First-principles data

When trigonal S (space group P3221, no. 154) is calculated with HSE06@PBE, the theoretical min. direct gap is 3.575 eV.
We ran GGA-PBEsol on nitratine (NaNO3) (space group R-3c) (+2.25% shear strain between [0001] and [11-20]) and found that its theoretical min. direct gap is 3.328 eV.
When monoclinic GeMg2N4Si (space group Pc, no. 7) (uniaxial [100] strain of +2%, laterally clamped) is calculated with LDA, the theoretical min. direct gap is 3.643 eV.
We ran HSEsol on NaAg3Li4S4 (space group P-43m) and found that its theoretical min. direct gap is 2.022 eV.
We ran GGA-PBE on Lu3CuS3Te2 (space group P-62m) (-1.5% biaxial strain in the (10-10) plane) and found that its theoretical min. direct gap is 1.477 eV.
We ran HSE06@PBE on NaLaZr2O6 (space group Imm2) and found that its theoretical min. direct gap is 5.763 eV.
When CdIn2Se4 (space group I-42m) is calculated with GGA-PBE, the theoretical min. direct gap is 0.752 eV. When CdIn2Se4 (α, P-42m) is measured, the smallest direct gap is 1.64 eV (optical absorption).
We ran r2SCAN+rVV10 on rhombohedral BiSb7Te12 (space group R3m, no. 160) ((0001) biaxial strain, ε = -1%) (remark: doubtful: the gap is so narrow that the bands may be crossed or inverted) and found that its theoretical min. direct gap is 0.029 eV.
We ran GLLB-SC on 8H-CSi (space group P63mc, no. 186) (biaxially strained by +2% in the (0001) plane, cell otherwise fixed) and found that its theoretical min. direct gap is 4.065 eV. Measurements on unstrained CSi (3C, F-43m) find a smallest direct gap of 5.8 eV (X5v-X1c critical point transition, assigned with band calculation, reflectivity).
When tetragonal NbO5P (space group P4/nmm, no. 129) is calculated with HSE06@PBE, the theoretical min. direct gap is 5.630 eV.
When monoclinic O4SiTi (space group P2, no. 3) (uniaxial strain ε = +1.5% along [010]) is calculated with PBE0, the theoretical min. direct gap is 6.476 eV.
We ran HSEsol on orthorhombic Ba3O12Sn4Sr (space group Pmm2, no. 25) (uniaxial strain ε = +2.4% along [100]) and found that its theoretical min. direct gap is 2.635 eV.
When trigonal AlBN2 (space group P3m1, no. 156) ((0001) biaxial strain, ε = -3.6%) is calculated with GW (G₀W₀@PBE), the theoretical min. direct gap is 6.541 eV.
We ran GGA-PBEsol on MgZn4O5 (space group P3m1) (+2% uniaxial strain along [1-100]) and found that its theoretical min. direct gap is 0.843 eV. Measurements on Zn0.8Mg0.2O (alloy, Fm-3m) find a smallest direct gap of 4.73 eV (film, abstract says band gap).
We ran revPBE+D3(BJ) on ZnP4 (space group P41212) and found that its theoretical min. direct gap is 0.884 eV.
We ran HSE on trigonal SSeTeZn3 (space group P3m1, no. 156) and found that its theoretical min. direct gap is 1.316 eV.
When trigonal LaO3Sc (space group P3m1, no. 156) is calculated with GGA-PBE, the theoretical min. direct gap is 3.676 eV. When LaO3Sc (Pnma) is measured, the band gap is 6.0 eV (onset of optical conductivity).
When Ga2PAs (space group Cmm2) is calculated with HSE06@PBE, the theoretical min. direct gap is 1.980 eV. Experiment gives GaP0.5As0.5 (alloy, F-43m) a smallest direct gap of 2.04 eV (polycrystal, 1e+17 carriers per cm³, 300 K, electroreflectance).
We ran HSE03 on cubic CaO6SbTa (space group F-43m, no. 216) and found that its theoretical min. direct gap is 4.637 eV.
We ran GGA-PBE on trigonal C5Si4Sn (space group P3m1, no. 156) and found that its theoretical min. direct gap is 2.412 eV.
When trigonal C4HfSi3 (space group P3m1, no. 156) is calculated with PBE0@PBE, the theoretical min. direct gap is 2.256 eV.
When SrZrO3 (space group Pm-3m) (on the lattice of SrTiO3) is calculated with GW (G₀W₀@PBE), the theoretical min. direct gap is 5.286 eV.
When a freestanding sheet of Cu2S2Se2W (-0.8% in-plane biaxial strain) is calculated with HSEsol, the theoretical min. direct gap is 2.583 eV.
We ran PBE0 on tetragonal K2La2O10Si3 (space group I4/mmm, no. 139) and found that its theoretical min. direct gap is 5.827 eV.
When orthorhombic O4ScTa (space group Cmc21, no. 36) ((001) biaxial strain, ε = +3%) is calculated with revPBE, the theoretical min. direct gap is 3.070 eV.
When 3R-MoSSe (space group R3m) is calculated with optB88-vdW, the theoretical min. direct gap is 1.538 eV.
When orthorhombic La2O7Ti2 (space group Cmc21, no. 36) is calculated with HSEsol, the theoretical min. direct gap is 4.663 eV. Experimentally, La2O7Ti2 (monoclinic perovskite, P21) has a band gap of 3.8 eV.
We ran HSE on a sheet of SnGeSe2 (+3% biaxial strain in its plane) and found that its theoretical min. direct gap is 1.842 eV.
When cubic AlP (space group F-43m, no. 216) (keeping the AlAs lattice) is calculated with PBE0, the theoretical min. direct gap is 4.025 eV. When unstrained AlP (zincblende, F-43m) is measured, the smallest direct gap is 3.63 eV (4 K, optical).
When monoclinic MgO2Zn (space group Cm, no. 8) ((010) biaxial strain, ε = -1%) is calculated with HSE06@PBE, the theoretical min. direct gap is 3.670 eV. Experiment gives MgO2Zn (alloy, P63mc) a band gap of 4.5 eV (film).
When monoclinic O2Zr (space group C2/m, no. 12) (keeping the TiO2 lattice) is calculated with GGA-PBEsol, the theoretical min. direct gap is 3.857 eV. Measurements on unstrained O2Zr (monoclinic, P21/c) find a smallest direct gap of 5.3 eV (electron energy loss spectroscopy).
When cubic BaO3Zr (space group Pm-3m, no. 221) (at 6 GPa) is calculated with HSE, the theoretical min. direct gap is 4.984 eV. Experiment gives BaO3Zr (cubic perovskite, Pm-3m) at ambient pressure a smallest direct gap of 4.89 eV (UV-visible transmittance).